Calculated properties

CdGa2SnAs4 (space group I-42m)
functional: GGA-PBEsol
mass density: 5.52 g/cm3
ΔE vs. competing phases: 19 meV atom⁻¹
N(E_F): 0.00 per eV per atom

Ag2CdGeS4 (space group Pc)
functional: HSE
computed E_g^dir: 2.05 eV
mass density: 4.70 g/cm3
lab value: Ag2CdGeS4 (orthorhombic): density = 4.827 g/cm³ (calculated from X-ray cell); Ag2CdGeS4 (Pna21): band gap = 2.32 eV (UV/vis/NIR diffuse reflectance)

Pb11CdSn4Te16 (space group Cm), no spin
functional: HSEsol
formation enthalpy: -0.4 eV/atom

Ta3Ga2 (space group P4/mbm), (201) face
functional: r²SCAN
work function: 4.6 eV